Simulation summary

Task: estimate the DFT-r2SCAN result for TiAl3 (I4/mmm).
Answer: mass per unit volume 3.44 g/cm³, energy relative to competing phases -67 meV per atom, cohesive energy (E_coh) 4.31 eV atom⁻¹ and density of states at the Fermi level 0.31 per eV per atom
When TiAl3 (D0_22, I4/mmm) is measured, the density is 3.369 g/cm³.

Task: estimate the the Boltzmann equation for a metal (on r²SCAN's electron-phonon coupling, with PBEsol's spin-orbit correction) result for HfZrAl5Si (Pmm2) (spin-orbit: if heavy).
Answer: resistivity due to electron-phonon scattering at 300 K 14.36 micro-ohm cm, ρ_ph(300 K) along the best-conducting direction (r2SCAN, SOC-corrected where applicable) 11.98 micro-ohm cm, ρ_max/ρ_min over directions (r2SCAN, SOC-corrected where applicable) 1.83, electron mean free path λ at 300 K (r2SCAN, with any SOC correction) 20.0 nm, r2SCAN Drude scattering time τ of electrons at 300 K, including any SOC correction 27.8 fs and 300 K resistivity of 8-nm-wide square nanowires from r2SCAN, corrected for spin-orbit interaction where applicable 45.2 micro-ohm cm

Q: What does DFT-r2SCAN give for Li3Rh (Pnma)?
A: The bulk modulus K is 41 GPa.

Task: estimate the DFT-HSE06 result for CdAl2S4 (Cmcm).
Answer: calculated bandgap energy 3.53 eV
Measurements on CdAl2S4 (I-4) find a band gap of 3.82 eV (single crystal, 295 K, transmittance and reflectance).

Q: What does r²SCAN+rVV10 give for Cs2Cd5SnSe8 (Cc)?
A: The shear modulus is 10 GPa and the Young's modulus (Y) is 27 GPa.

Task: estimate the PBEsol+U result for Ba3BiFeTi3O12 (R3m) (remark: without LO-TO splitting).
Answer: highest phonon wavenumber at q = 0 (without LO–TO splitting) 762 1/cm

Task: estimate the r²SCAN+rVV10 result for SnI3 (R-3c).
Answer: cell volume per atom 39.9 Å³ per atom

Task: estimate the r²SCAN+rVV10 result for (H3O)NO3 (Pna21).
Answer: cell volume per atom 8.7 Å³ per atom
In experiments on it, the volume is 9.20 Å³/atom (diffraction).

Task: estimate the DFT-HSE06 result for AlVO4 (P-1).
Answer: κ_lat (a axis, 300 K, HSE06 BTE) 9.27 W/m·K, HSE06 phonon thermal conductivity in the b direction at 300 K from Boltzmann transport theory 8.49 W/m·K, c-axis κ_l at T = 300 K obtained by solving the BTE at the HSE06 level 7.43 W/m·K, phonon MFP at 50% of cumulative κ_L at 300 K from the HSE06 Boltzmann transport equation 70.4 nm, HSE06-BTE average κ_lat at 300 K with no isotope scattering 8.44 W/m·K and Γ_4ph/Γ_total of heat-carrying modes (300 K, BTE, HSE06) 6.3 %

Q: What does r²SCAN, for the best-conducting or the mean polarisation give for Li3Zr3Se4S2 (Fddd) (remark: above a zero of ε1 at 1.63 eV that is too damped to count)?
A: The lowest plasmon resonance energy (max-conductivity or avg. polarization) is 19.05 eV.

Q: What does DFT-HSE06 give for Cs2Sn2Te3 (I213)?
A: The calculated E_g (direct) is 1.26 eV.

Q: What does G₀W₀@r²SCAN, with spin-orbit coupling where it matters, averaged at 300 K, over all directions give for Ra4ZrTi2SnO12 (P63mc)?
A: The G₀W₀ mean hole effective mass m_h* is 3.90 m_0.

Task: estimate the isotropic Eliashberg theory in r²SCAN result for Pd3B (Pnma).
Answer: isotropic Eliashberg T_c (r2SCAN) 0.0 K

Q: What does DFT-HSE06 give for K2LiCoH6 (Fm-3m)?
A: The calculated E_g (direct) is 4.15 eV.

Task: estimate the DFT-r2SCAN result for Ba5Bi6O18 (P321).
Answer: cell volume per atom 16.5 Å³ per atom

Task: estimate the Boltzmann equation in r²SCAN result for Pt3GeO8 (P2/m) (temperature: 300).
Answer: lattice thermal conductivity (κ_xx + κ_yy + κ_zz)/3 at 300 K in r2SCAN 43.2 W/m·K, lattice thermal conductivity along the least conductive direction at 300 K (BTE, r2SCAN) 33.36 W/m·K, lattice thermal conductivity anisotropy ratio κ_max/κ_min at 300 K (BTE, r2SCAN) 1.69, mean relative spectral width of the phonon modes at 300 K from Boltzmann transport theory at the r²SCAN level 0.60 % and relative coherence contribution to the lattice thermal conductivity at 300 K (BTE, r2SCAN) 0.54 %

Q: What does HSE06, with r²SCAN's spin-orbit correction give for AlGeTe (R-3m) (wavelength: 940, thickness: 800, diameter: 10, bias: 2.8, gap: HSE06, bands: hse06)?
A: The calculated absorber energy bandgap (E_g) in the photodiode is 1.21 eV.

Q: What does DFT-HSE06 give for AgNbS2 (R3m)?
A: The calculated bandgap energy is 0.00 eV.

Task: estimate the DFT-PBEsol result for ThRu2Os2As10P2 (C2/m).
Answer: bulk modulus K 153 GPa

Task: estimate the HSE06+D3 result for SbSiSe3 (P21/c).
Answer: enthalpy of formation -0.35 eV atom⁻¹

Task: estimate the DFT-r2SCAN result for HfSi3 (Cmcm).
Answer: bulk modulus K 129 GPa

Task: estimate the harmonic phonons in HSE06 (as a correction to r²SCAN's) result for chalcopyrite-type LiPN2.
Answer: minimum Γ-point optical mode frequency with the HSE06 hybrid functional (imaginary modes negative) 319 1/cm, highest zone-centre mode wavenumber from HSE06 neglecting LO/TO splitting 1085 1/cm, HSE06 frequency of the softest primitive-cell-doubling mode (negative values denote imaginary frequencies) 147 1/cm, HSE06 imaginary soft-mode frequency (most negative value, 0 if none) 0 1/cm, HSE06 maximum phonon frequency ω_max 1201 1/cm and average vibrational frequency calculated with the HSE06 hybrid functional 584 1/cm

Task: estimate the DFT-r2SCAN result for the (001) surface of RuP (P-1).
Answer: vacuum work function 4.66 eV

Task: estimate the r²SCAN+rVV10 result for SrTh2B2O8 (R-3m).
Answer: ε_s 26.5

Q: What does DFT-PBEsol give for a (10-10)-oriented surface of Li2Ag (P6/mmm)?
A: The surface energy per unit area is 0.68 J m⁻².

Task: estimate the r²SCAN+rVV10 result for TlNbI6 (R3).
Answer: enthalpy of formation -0.56 eV atom⁻¹

Task: estimate the DFT-PBEsol result for PtTe (P63/mmc).
Answer: total magnetic moment per atom 0.00 μ_B/atom

Q: What does DFT-r2SCAN give for Li3AlP2 (Cmce)?
A: The cell volume per atom is 16.3 Å³ per atom.

Q: What does Boltzmann equation in r²SCAN give for In2SbP (I-42d) (temperature: 300)?
A: The directionally averaged lattice thermal conductivity κ_L at 300 K from the r2SCAN phonon BTE is 13.86 W/m·K, the lattice thermal conductivity along the least conductive direction at 300 K (BTE, r2SCAN) is 13.41 W/m·K, the lattice thermal conductivity anisotropy ratio κ_max/κ_min at 300 K (BTE, r2SCAN) is 1.05, the r2SCAN average phonon linewidth-to-frequency ratio at 300 K is 0.6 % and the relative coherence contribution to the lattice thermal conductivity at 300 K (BTE, r2SCAN) is 0.78 %.

Q: What does r²SCAN+U, with HSE06's ε∞ give for NiNbSbO6 (P-421m)?
A: The maximum phonon frequency ω_max at Γ (with NAC) is 888 1/cm.

Q: What does TASK give for BaSnO2 (Cc)?
A: The calculated E_g^dir − E_g (TASK) is 0.00 eV.

Task: estimate the DFT-HSE06 result for GeOsS (Pmn21).
Answer: smallest vertical energy difference, up to 5 eV, between the electron band and the next band near the conduction band edge in HSE06 0.33 eV